formula	space group	system	theory	remark	mean atomic volume [Å³/atom]	measured
CaAuAs	P6<sub>3</sub>/mmc	+2% biaxial strain in the (10-10) plane	vdW-DF-cx	-	22.8	-
TiZrGe	Cmcm	-	PBEsol	-	17.9	-
CdI2-type VCl<sub>2</sub>	-	-	rVV10	not the ground state	21.7	-
AlSb	Immm	-	PBE	-	23.3	AlSb (F-43m): volume 28.86 Å³/atom (diffraction)
hexagonal close-packed Ti	-	-	PBEsol	-	16.7	volume 17.66 Å³/atom (diffraction)
In<sub>10</sub>GaPb	C2	-	PBE	-	27.4	-
Zn2Sb2Te5	P-3m1	-	PBE+D3(BJ)	-	27.2	-
10H-SiC	P3m1	+2% uniaxial strain along [1-100]	PET-OMAD-S (machine-learned potential)	-	10.5	unstrained SiC (P3m1): volume 10.34 Å³/atom (diffraction)
Na<sub>3</sub>H<sub>6</sub>TaO<sub>7</sub>	R3	-	PET-MAD-S 1.6+D3(BJ) (machine-learned potential)	-	9.5	-
cubic Sn2HfRuO6	Fm-3m	-	PBEsol	-	12.8	-
ordered Ge<sub>1.5</sub>Si<sub>1.5</sub>N<sub>4</sub>	Cc	+1.5% biaxial strain in the (001) plane	MACE-MPA-0 (machine-learned potential)	-	11.9	-
Si2CGe	R3m	-	WC	-	15.0	-
PdNiGe2	Pmn21	-2.4% biaxial strain in the (010) plane	optB86b-vdW	-	14.8	-
L12 ScPt<sub>3</sub>	-	-	PBEsol	-	15.4	volume 15.50 Å³/atom (diffraction)
BiSbTe3	C2	-	LDA	-	31.9	-
ZrTaC<sub>2</sub>	P4/mmm	-	TPSS	-	12.0	-